{"formula": "WMoSi4", "sg": "Cmmm", "case": "(100) surface, 4.6 Å film", "xc": "PBEsol", "remark": "doubtful: it includes the strain energy of another functional's geometry", "surface energy σ [J/m²]": 2.48}
{"formula": "HgLiTe", "sg": "Pnma, orthorhombic", "xc": "PBE", "near-Fermi-level density of states (DOS, window half-width ≈ 0.4 eV) [states/eV per atom]": 0.322}
{"formula": "GeRu4Si3", "sg": "R3, rhombohedral", "case": "substitutional In on the Ge site, 1 in every 4 substituted", "xc": "PBEsol", "computed energy gap between occupied and unoccupied states [eV]": 0.000}
{"formula": "NiSi", "sg": "Pmmn, orthorhombic", "case": "(0 1 0) slab, 9.9-Å-thick slab", "xc": "PBE", "mean nearest-neighbor separation [angstrom]": 2.328, "slab thickness d between the centres of the outermost atoms [angstrom]": 8.205, "minimum atomic pair distance r_min [angstrom]": 2.287}
{"formula": "BiGe2SbTe5", "sg": "Cm, monoclinic", "xc": "PET-OMat-S (machine-learned potential)", "remark": "doubtful: the cell and its end members may not have kept one structure", "energy relative to the composition-weighted average of Ge2Bi2Te5 and Ge2Sb2Te5 in their Cm forms [meV atom⁻¹]": 1.327}
{"formula": "CdHg2MgSTe3", "sg": "Pm, monoclinic", "xc": "PBE", "formation enthalpy [eV per atom]": -0.42}
{"formula": "W2Mo", "sg": "I4/mmm", "case": "(001) surface, 9.4 Å film", "xc": "r2SCAN", "remark": "doubtful: it includes the strain energy of another functional's geometry", "surface energy σ [J/m²]": 4.34}
{"formula": "AsMg3P", "sg": "Pmm2, orthorhombic", "xc": "PBEsol", "unit-cell edge length a [angstrom]": 4.231, "b-axis length [angstrom]": 4.334, "c-axis lattice parameter [angstrom]": 6.199}
{"formula": "PbMg2IBr5", "sg": "Pm", "xc": "PET-OMat-S+D3(BJ) (machine-learned potential)", "formation enthalpy [eV per atom]": -1.48}
{"formula": "half-Heusler NiSbSc", "case": "(1 1 0) slab, 19.2-Å-thick slab", "xc": "PBEsol", "ionization potential (IP) [eV]": 3.93}
{"formula": "Ca2In2O5", "sg": "Ima2", "case": "Sn substituting for In (4-fold site), 1 in 8", "xc": "PBE", "substitution energy E_sub [eV]": 0.67}
{"formula": "corundum-type In2O3", "sg": "R-3c", "case": "(0001) surface, 14.6 Å film", "xc": "PBE", "computed band gap [eV]": 1.31, "experiment": "bulk In2O3 (rhombohedral (corundum-type), from the matched diffraction card and hexagonal indexing, R-3c): optical gap 3.08 eV (powder, UV-visible absorption)"}
{"formula": "Li2VAlO4", "sg": "Pmmn", "case": "(100) surface, 10.1 Å film", "xc": "PBEsol", "electron affinity (EA) [eV]": 2.40}
{"formula": "rock-salt NTi", "sg": "Fm-3m, cubic", "xc": "PBEsol", "cell volume per atom [Å3/atom]": 9.3, "experiment": "volume 9.49 Å³/atom (diffraction)"}
{"formula": "Co2Fe3Ni", "sg": "Cmmm, orthorhombic", "case": "(0 1 0) slab, 17.5-Å-thick slab", "xc": "PBE", "net spin moment [μB/atom]": 2.08}
{"formula": "As2W", "sg": "C2/m, monoclinic", "case": "(1 0 0) slab, 8.0-Å-thick slab", "xc": "PBE", "surface energy σ [J/m²]": 1.14}
{"formula": "CuSe", "sg": "P4/nmm, tetragonal", "case": "2D form, N = 2 layers", "xc": "LDA", "near-Fermi-level density of states (DOS, window half-width ≈ 0.2 eV) [states/eV per atom]": 0.741}
{"formula": "CHf2N4Zr3", "sg": "Cm, monoclinic", "case": "neutral Zr vacancy (site 1 of 3), 30-atom cell, chemical potentials of the pure elements", "xc": "SevenNet-0 (machine-learned potential)", "ΔEf [eV]": 4.72}
{"formula": "AlNi", "sg": "R-3m, rhombohedral", "case": "(10-10) slab, 4.7-Å-thick slab", "xc": "PBE", "E_vac − EF [eV]": 4.49, "experiment": "AlNi (CsCl structure (B2), Pm-3m): work function 4.81 eV ((110) face, photoemission low-energy cutoff)"}
{"formula": "SnSi2O6", "sg": "C2", "xc": "PBE+D2", "remark": "doubtful: it includes the strain energy of another functional's geometry", "formation enthalpy [eV per atom]": -2.28}
{"formula": "PtSSe", "sg": "C2/m, monoclinic", "case": "substitutional Sb on the Pt site (next to 2 S and 4 Se), 8.33% Sb doping", "xc": "PBE", "near-Fermi-level density of states (DOS, window half-width ≈ 0.4 eV) [states/eV per atom]": 0.204}
{"formula": "L12 AgPt3", "xc": "PBE", "elastic Debye temperature θD [K]": 245.6}
{"formula": "LuScSbBi", "case": "(11-20) film, about 9 Å thick, with As for the outermost Bi", "xc": "HSEsol", "computed band gap [eV]": 0.55}
{"formula": "MgZn3O4", "sg": "Amm2", "case": "(010) surface, 11.9 Å film", "xc": "PW91", "electron affinity (EA) [eV]": 5.85}